NaMgVO4 in No. 63 | PBE+U | atomic volume: 12.4 Å^3/atom
GaAl2H9 in No. 164 | PET-MAD-S 1.6 (machine-learned potential) | atomic volume: 10.0 Å^3/atom
cristobalite-type boron orthophosphate in No. 82 | PET-OMat-S (machine-learned potential) | atomic volume: 11.0 Å^3/atom; vs experiment: volume = 10.38 Å³/atom (diffraction)
GaAlO3 in No. 148, R-3 order with 62% unlike pairs | GGA-PBEsol | atomic volume: 9.2 Å^3/atom
tin difluoride (SnF2) in No. 92, started as P212121 | GGA-PBE | atomic volume: 19.4 Å^3/atom; vs experiment: SnF2 (P212121): volume = 18.11 Å³/atom (diffraction)
rock-salt GeC in Fm-3m, +1.5% biaxial strain in the (001) plane | GFN1-xTB (tight binding) | atomic volume: 10.8 Å^3/atom
rock salt niobium(III) nitride | GGA-PBEsol | atomic volume: 10.5 Å^3/atom; vs experiment: volume = 10.50 Å³/atom (diffraction)
CdSiN2 in P-6m2 | SevenNet-0 (machine-learned potential) | atomic volume: 13.1 Å^3/atom
B1 barium monoselenide | GGA-PBEsol | atomic volume: 35.1 Å^3/atom; vs experiment: volume = 35.94 Å³/atom (diffraction)
ordered Rb0.5K0.5Au in No. 225 | GGA-PBE | atomic volume: 34.7 Å^3/atom
TiMoAl2 in Amm2 | SevenNet-l3i5 (machine-learned potential) | atomic volume: 15.7 Å^3/atom
Ti3MoSi4 in No. 6 | PET-MAD-S 1.6 (machine-learned potential) | atomic volume: 14.5 Å^3/atom
ordered Sn0.1Si0.4Ge0.5 in No. 8, +1.5% uniaxial strain along [010] | GGA-PBEsol | atomic volume: 22.7 Å^3/atom
TiZr3O8 in P2/m | GGA-PBEsol | atomic volume: 12.1 Å^3/atom
copper monochloride (CuCl) in No. 141, +2.4% uniaxial strain along [100] | GGA-PBEsol | atomic volume: 20.4 Å^3/atom; vs experiment: unstrained CuCl (P63mc): volume = 21.25 Å³/atom (diffraction)
Cu2InAlS4 in I-4, -2% biaxial strain in the (001) plane | PET-OMat-S (machine-learned potential) | atomic volume: 19.8 Å^3/atom
Ni4Cu3In7 in P3m1, at 5 GPa | GGA-PBEsol (remark: doubtful) | atomic volume: 16.8 Å^3/atom
Cd3S2Te in No. 156, -1% biaxial strain in the (0001) plane | CHGNet 0.3.0 (machine-learned potential) | atomic volume: 28.9 Å^3/atom
L10 PtZn in P4/mmm | MACE-MPA-0 (machine-learned potential) | atomic volume: 14.6 Å^3/atom; vs experiment: volume = 14.40 Å³/atom (diffraction)
KBiF6 in P42/mcm | GGA-PBE | atomic volume: 19.4 Å^3/atom; vs experiment: KBiF6 (P-4c2): volume = 17.33 Å³/atom (diffraction)
WTi2VS8 in Cmm2, +3.6% biaxial strain in the (001) plane | r²SCAN | atomic volume: 19.7 Å^3/atom
PbSnO2Te in No. 107 | SevenNet-l3i5 (machine-learned potential) | atomic volume: 20.0 Å^3/atom
ordered LiCl0.5Br0.5 in No. 166 | GGA-PBE | atomic volume: 19.0 Å^3/atom
KTiZr2O6 in No. 38 | SevenNet-0 (machine-learned potential) | atomic volume: 14.5 Å^3/atom
hcp rhenium in No. 194, +2% biaxial strain in the (11-20) plane | PET-OMat-S (machine-learned potential) | atomic volume: 15.4 Å^3/atom; vs experiment: unstrained Re (P63/mmc): volume = 14.71 Å³/atom (diffraction)
ordered In0.25Ga0.75S in No. 156, +3% uniaxial strain along [1-100] | PBE+D3(BJ) | atomic volume: 23.0 Å^3/atom
O3-nickel(IV) oxide | DFT-LDA | atomic volume: 10.1 Å^3/atom
MgCd3Zn4O8 in P3m1, +0.5% uniaxial strain along [0001] | MACE-MPA-0 (machine-learned potential) | atomic volume: 14.0 Å^3/atom
cubic aluminium arsenide, -0.5% biaxial strain in the (001) plane | GGA-PBEsol | atomic volume: 23.3 Å^3/atom; vs experiment: unstrained AlAs (F-43m): volume = 22.67 Å³/atom (diffraction)
GeBiSbTe4 in No. 119 | GGA-PBE | atomic volume: 33.5 Å^3/atom
NbWMo2Se8 in No. 25, +0.8% biaxial strain in the (010) plane | PBE+D3(BJ) | atomic volume: 20.3 Å^3/atom
K2GeAs2 in No. 72, +1% biaxial strain in the (001) plane | MACE-MPA-0 (machine-learned potential) | atomic volume: 31.9 Å^3/atom; vs experiment: unstrained K2GeAs2 (Ibam): volume = 30.58 Å³/atom (diffraction)